DFT results

* lithium thallium manganese bromide (Li2TlMnBr6) [#2]: DFT-HSE06 maximum local spin moment 4.069 Bohr magnetons
* LiCrGe2O6 [#15]: LDA+U maximum local spin moment 2.818 Bohr magnetons [measured: LiCrGe2O6 (monoclinic pyroxene, low-temperature, P21/c): ordered moment 2.33 μB (powder, for Cr, neutron diffraction)]
* iridium fluoride (IrF4) [#43], (010) face, film thickness 9.5 Å: DFT-r2SCAN maximum local spin moment 1.421 Bohr magnetons
* copper platinum fluoride (CuPtF6) [#2]: DFT-r2SCAN maximum local spin moment 0.781 Bohr magnetons
* CoPt2Ni2 [R3m]: DFT-HSE06 (remark: doubtful: the cells may be in different spin or electronic states, so their differences needn't come from the stated change) maximum local spin moment 2.211 Bohr magnetons
* 1T-VS2: HSE06+D3(BJ) maximum local spin moment 1.194 Bohr magnetons
* strontium manganese fluoride (SrMnF6) [#166]: LDA+U maximum local spin moment 2.799 Bohr magnetons
* intermetallic MgMnAu14 [#123], neutral interstitial oxygen atom (O_{i}), cell size N_atoms = 32: DFT-HSE06 (remark: doubtful: the result may have an error that comes from the set-up or the analysis) maximum local spin moment 4.528 Bohr magnetons